Simulation summary

Within PET-MAD-S 1.6 (machine-learned potential), Ge3Si2Sn (P3m1, trigonal) is found to have a bulk modulus of 67 GPa.

Within GFN1-xTB (tight binding), Ga2PAs (P3m1) (on the lattice of In2PAs) is found to have a bulk modulus of 28 GPa.

ordered Cs0.5Rb0.5Ga3 (Cm, monoclinic) was studied in SevenNet-l3i5 (machine-learned potential), where its bulk modulus equals 28 GPa.

Within PBE, the yttrium scandium indium nitride YSc2InN4 (P4/mmm, tetragonal) is found to have a bulk modulus of 175 GPa.

LaEuAl8 intermetallic (Cmmm, orthorhombic) was studied in PET-OMat-S (machine-learned potential), where its bulk modulus equals 64 GPa.

NbMo intermetallic (Pm-3m, cubic) was studied in SevenNet-l3i5 (machine-learned potential), where its bulk modulus equals 220 GPa.

In the lab, Ge (Fd-3m) shows a bulk modulus of 77 GPa (diamond cubic). Within LDA, diamond-cubic germanium is found to have a bulk modulus of 70 GPa.

platinum disulphide (Pa-3, cubic) was studied in optB88-vdW, where its bulk modulus equals 131 GPa.

In the lab, Pd (phase not stated) shows a bulk modulus of 191.6 GPa (single crystal, 220 K, from cubic single-crystal elastic constants). palladium (Fd-3m, cubic) was studied in r²SCAN, where its bulk modulus equals 164 GPa.

In experiments on MgSiN2 (Pna21), the bulk modulus is 184 GPa (powder). Within PBE, MgSiN2 (P3m1) is found to have a bulk modulus of 148 GPa.

In the lab, SiC (P63mc) shows a bulk modulus of 220 GPa (4H, 300 K, adiabatic, from measured elastic constants). 4H-carborundum (P6_3mc, hexagonal) (started as P63mc) was studied in WC, where its bulk modulus equals 219 GPa.

Within PBE+D4, CdLi2SiTe4 (I-4, tetragonal) is found to have a bulk modulus of 32 GPa.